compound, space group, system, theory, result, expt.
SmZn3, R-3m, -, DFT (PBE), density 7.61 g/cm³; energy above competing phases 39 meV/atom; states at Fermi level 0.63 per eV per atom, -
CoB2O4, "Pc, No. 7", -, r2SCAN+U, largest atomic moment 2.53 μB; magnetisation 0.00 T; lead of parallel spins over the best other order -7 meV per magnetic atom, -
RbCdCl3, "P4/mmm, No. 123", -, r2SCAN+rVV10, net magnetic moment 0.00 μB per atom, -
Fe7As, "I4/mmm, No. 139", -, r2SCAN meta-GGA, largest atomic moment 2.86 μB; magnetisation 2.25 T; size of the spin polarisation at Fermi level 37 %; lead of parallel spins over the best other order 124 meV per magnetic atom, -
PtSe2Br6, "P-1, No. 2", -, rev-vdW-DF2, volume 30.8 Å³ per atom, -
KAuO2, "Cmcm, No. 63", -, r2SCAN meta-GGA, density 5.84 g/cm³; energy above competing phases 6 meV/atom; cohesive energy 3.39 eV/atom, KAuO2 (Pmmm): density 7.06 g/cm³ (X-ray powder diffraction)
CuPdTi2Se4, "C2/m, No. 12", -, r2SCAN+rVV10, volume 17.8 Å³ per atom, -
PbSe, R3, -, HSE06 hybrid DFT, theoretical band gap 1.10 eV, "PbSe (Fm-3m): band gap 0.26 eV (295 K, optical absorption edge)"
Cr2VF6, "P21/c, No. 14", -, r2SCAN meta-GGA, largest atomic moment 3.11 μB; magnetisation 1.13 T; lead of parallel spins over the best other order 2 meV per magnetic atom, -
ScCo2Sb, Fm-3m, -, DFT (PBE), volume 15.0 Å³ per atom, -
Na2GeB3, "R-3m, No. 166", "temperature: 300, doping: 20", a constant relaxation time in r2SCAN with spin-orbit coupling, Seebeck coefficient with 10²⁰ electrons per cm³ at 300 K from the bands alone -159 μV/K; Seebeck coefficient with 10²⁰ holes per cm³ at 300 K from the bands alone 241 μV/K, -
Y2Pt2AuPb2, "P-4m2, No. 115", -, r2SCAN meta-GGA, net magnetic moment 0.00 μB per atom, -
Cs2WBr6, "P4/mmm, No. 123", -, r2SCAN+rVV10, formation energy -1.16 eV per atom, "Cs2WBr6 (Fm-3m): formation enthalpy -1.304 eV/atom (single crystal, 298 K)"
PbRuO3, Fd-3m, -, r2SCAN+rVV10, net magnetic moment 0.00 μB per atom, -
MnFe2TcO6, "Pc, No. 7", -, r2SCAN+U, largest atomic moment 4.02 μB; magnetisation 0.00 T, -
NaCuCo2O4, "P63/mmc, No. 194", -, r2SCAN meta-GGA, density 5.84 g/cm³; energy above competing phases 1 meV/atom; cohesive energy 4.57 eV/atom, -
MgTiH4, "R-3m, No. 166", -, r2SCAN meta-GGA, volume 7.7 Å³ per atom, -
ZrCuSiP, "P4/nmm, No. 129", -, DFT (PBE), density 5.79 g/cm³; energy above competing phases -4 meV/atom; cohesive energy 5.18 eV/atom; states at Fermi level 0.15 per eV per atom, -
LuMn2, "Cmcm, No. 63", "double counting: fixed, kelvin: 600", PBEsol+DMFT at 600 K with a fixed double counting, "magnetic ions' share of the states at the poorer edge of the gap by DMFT, taken as 0 if there is no gap or a wide band sets it 0.0 %; mean lasting moment of the Mn atoms by DMFT 2.9 μB", -
Rb2CoVS4, "Fddd, No. 70", -, r2SCAN+rVV10, theoretical band gap 0.69 eV, -
La2BrCl2, "C2/m, No. 12", -, r2SCAN+rVV10, formation energy -2.13 eV per atom, -
La3Zr2SbSe2, "P4/mmm, No. 123", -, DFT (PBE), formation energy -1.16 eV per atom, -
Sr2Mn2AsF5, "I4mm, No. 107", -, r2SCAN+U, density 4.39 g/cm³, -
AlOBr, "Pmmn, No. 59", -, rev-vdW-DF2, formation energy -2.24 eV per atom, -